{"compound": "FePt₃", "space_group": "I4/mmm", "system": "-1.5% biaxial strain parallel to (001)", "method": "GGA-PBEsol", "lattice constant a [Å]": 3.798, "lattice constant c [Å]": 7.843, "density [g/cm³]": 18.82, "mean distance to the nearest neighbour [Å]": 2.686, "shortest distance from Pt to its first shell of neighbours [Å]": 2.686, "longest distance from Pt to its first shell of neighbours [Å]": 2.730, "measured": "unstrained FePt3 (isoferroplatinum, Pm-3m): density = 18.42 g/cm³ (calculated from X-ray cell)"}
{"compound": "Cu₂As₂O₇ (copper diarsenate)", "space_group": "C2/m", "system": "ε_[001] = +0.8%, uniaxial", "method": "r²SCAN", "lattice constant a [Å]": 7.169, "lattice constant b [Å]": 8.237, "lattice constant c [Å]": 4.947, "density [g/cm³]": 4.745, "mean distance to the nearest neighbour [Å]": 1.729, "shortest distance from Cu to its first shell of neighbours [Å]": 1.917, "measured": "unstrained Cu2As2O7 (monoclinic): density = 4.67 g/cm³"}
{"compound": "BiGaN₂", "space_group": "P3m1", "system": "at a pressure of 3 GPa", "method": "r²SCAN", "lattice constant a [Å]": 3.313, "lattice constant c [Å]": 6.507, "density [g/cm³]": 8.234, "mean distance to the nearest neighbour [Å]": 2.044, "mean distance from the Bi site to its 4 nearest neighbours [Å]": 2.408}
{"compound": "HfGeSe", "space_group": "P4/nmm", "method": "r²SCAN", "lattice constant a [Å]": 3.702, "lattice constant c [Å]": 8.195, "density [g/cm³]": 9.759, "mean distance to the nearest neighbour [Å]": 2.734, "measured": "a = 3.69, c = 8.2 Å, density = 9.8 g/cm³ (tetragonal, X-ray density from lattice parameters)"}
{"compound": "Mg2V2O7", "space_group": "P-1", "system": "-1.5% biaxial strain in the (001) plane", "method": "HSE", "lattice constant a [Å]": 4.847, "lattice constant b [Å]": 5.346, "lattice constant c [Å]": 10.82, "density [g/cm³]": 3.296, "mean distance to the nearest neighbour [Å]": 1.738, "shortest distance from O to its first shell of neighbours [Å]": 1.613, "measured": "Mg2V2O7 (P-1): a = 4.928, b = 5.416, c = 10.67 Å (powder X-ray diffraction, on the paper's own axes); unstrained Mg2V2O7 (triclinic, P-1): density = 3.1 g/cm³"}
{"compound": "Ta₆W", "space_group": "C2/m", "system": "+4.5% biaxial strain parallel to (010)", "method": "r²SCAN", "lattice constant a [Å]": 10.89, "lattice constant b [Å]": 3.110, "lattice constant c [Å]": 7.715, "density [g/cm³]": 16.31, "mean distance to the nearest neighbour [Å]": 2.836, "shortest distance from W to its first shell of neighbours [Å]": 2.811}
{"compound": "Y5ScNi2Zn4", "space_group": "C2/m", "method": "r²SCAN", "lattice constant a [Å]": 9.917, "lattice constant b [Å]": 6.934, "lattice constant c [Å]": 7.640, "density [g/cm³]": 5.801, "mean distance to the nearest neighbour [Å]": 2.911, "β of the conventional cell [°]": 108.9}
{"compound": "V₂WFe₃Co₆", "space_group": "R3m", "method": "GGA-PBE", "lattice constant a [Å]": 5.046, "lattice constant c [Å]": 18.64}
{"compound": "Cd₂SSe", "space_group": "Pmmn", "method": "r²SCAN", "lattice constant a [Å]": 3.938, "lattice constant b [Å]": 5.584, "lattice constant c [Å]": 7.889, "density [g/cm³]": 6.430, "mean distance to the nearest neighbour [Å]": 2.745}
{"compound": "In4AlP4Sb", "space_group": "R3m", "system": "-0.5% uniaxial strain along [0001]", "method": "r²SCAN", "lattice constant a [Å]": 4.202, "lattice constant c [Å]": 51.50, "density [g/cm³]": 4.630, "mean distance to the nearest neighbour [Å]": 2.525, "shortest distance from P to its first shell of neighbours [Å]": 2.353, "longest distance from P to its first shell of neighbours [Å]": 2.565}
{"compound": "Y₂ZrIr₃", "space_group": "P4/mmm", "system": "+2% biaxial strain parallel to (001)", "method": "r²SCAN", "lattice constant a [Å]": 3.348, "lattice constant c [Å]": 10.55, "density [g/cm³]": 11.87, "mean distance to the nearest neighbour [Å]": 2.892, "shortest distance from Zr to its first shell of neighbours [Å]": 2.826, "longest distance from Zr to its first shell of neighbours [Å]": 2.826}
{"compound": "Pd₂Pt₇AuAg", "space_group": "Cm", "system": "-0.5% biaxial strain parallel to (010)", "method": "r²SCAN", "lattice constant a [Å]": 14.33, "lattice constant b [Å]": 3.944, "lattice constant c [Å]": 6.243, "density [g/cm³]": 18.29, "mean distance to the nearest neighbour [Å]": 2.756, "shortest distance from Pt to its first shell of neighbours [Å]": 2.747}
{"compound": "HfWSe₂Te₂", "space_group": "P3m1", "system": "at a pressure of 1.5 GPa", "method": "r2SCAN+rVV10", "lattice constant a [Å]": 3.636, "lattice constant c [Å]": 12.81, "density [g/cm³]": 8.782, "mean distance to the nearest neighbour [Å]": 2.661, "mean distance from the W site to its 6 nearest neighbours [Å]": 2.660}
{"compound": "In₅Ga₂AlN₈", "space_group": "P3m1", "method": "r²SCAN", "lattice constant a [Å]": 3.398, "lattice constant c [Å]": 22.25, "density [g/cm³]": 6.364, "mean distance to the nearest neighbour [Å]": 2.024}
{"compound": "Ba₄CaTe₅", "space_group": "R3̄m", "system": "+1.5% biaxial strain parallel to (0001)", "method": "HSE", "lattice constant a [Å]": 4.957, "lattice constant c [Å]": 59.07, "density [g/cm³]": 4.864, "mean distance to the nearest neighbour [Å]": 3.456, "shortest distance from Ba to its first shell of neighbours [Å]": 3.515, "longest distance from Ba to its first shell of neighbours [Å]": 3.516}
{"compound": "C₈H₆S₂", "space_group": "P2₁/c", "method": "r2SCAN+D3(BJ)", "lattice constant a [Å]": 8.330, "lattice constant b [Å]": 5.810, "lattice constant c [Å]": 7.975, "density [g/cm³]": 1.509, "mean distance to the nearest neighbour [Å]": 1.197, "β of the conventional cell [°]": 108.5, "measured": "a = 7.734, b = 5.729, c = 8.933 Å (single crystal, 133 K, single-crystal X-ray diffraction, on the paper's own axes)"}
{"compound": "Hf₃NbO₈", "space_group": "Cmmm", "system": "ε_[001] = -1%, uniaxial", "method": "r²SCAN", "lattice constant a [Å]": 7.184, "lattice constant b [Å]": 10.08, "lattice constant c [Å]": 3.527, "density [g/cm³]": 9.835, "mean distance to the nearest neighbour [Å]": 2.171, "shortest distance from Nb to its first shell of neighbours [Å]": 2.159}
{"compound": "KReBr₆", "space_group": "R3̄", "method": "r²SCAN", "lattice constant a [Å]": 6.984, "lattice constant c [Å]": 18.96, "density [g/cm³]": 4.382, "mean distance to the nearest neighbour [Å]": 2.593, "shortest distance from Br to its first shell of neighbours [Å]": 2.484, "longest distance from Br to its first shell of neighbours [Å]": 2.484}
{"compound": "BiTiF₆", "space_group": "R3̄", "method": "r²SCAN", "remark": "doubtful", "lattice constant a [Å]": 5.343, "lattice constant c [Å]": 15.02}
{"compound": "In₃Ga₄SbAs₆", "space_group": "Cm", "method": "r²SCAN", "lattice constant a [Å]": 18.33, "lattice constant b [Å]": 4.177, "lattice constant c [Å]": 10.22, "density [g/cm³]": 5.463, "mean distance to the nearest neighbour [Å]": 2.514, "β of the conventional cell [°]": 111.9}
{"compound": "Mn₅Pb₂Al", "space_group": "I4/mmm", "method": "GGA-PBEsol", "remark": "doubtful", "lattice constant a [Å]": 4.526, "lattice constant c [Å]": 12.06, "mean distance from the Pb site to its 8 nearest neighbours [Å]": 2.866}
{"compound": "KVHFCl2", "space_group": "Pmmm", "method": "GGA-PBEsol", "lattice constant a [Å]": 3.648, "lattice constant b [Å]": 3.832, "lattice constant c [Å]": 8.062, "density [g/cm³]": 2.666, "mean distance to the nearest neighbour [Å]": 2.232}
{"compound": "TlHF₂", "space_group": "R3̄m", "method": "GGA-PBEsol", "lattice constant a [Å]": 4.233, "lattice constant c [Å]": 14.82, "density [g/cm³]": 5.272, "mean distance to the nearest neighbour [Å]": 1.555}
{"compound": "Au₆Mn₅", "space_group": "Immm", "method": "GGA-PBEsol", "lattice constant a [Å]": 4.336, "lattice constant b [Å]": 6.397, "lattice constant c [Å]": 12.71, "density [g/cm³]": 13.72, "mean distance to the nearest neighbour [Å]": 2.656, "shortest distance from Au to its first shell of neighbours [Å]": 2.602}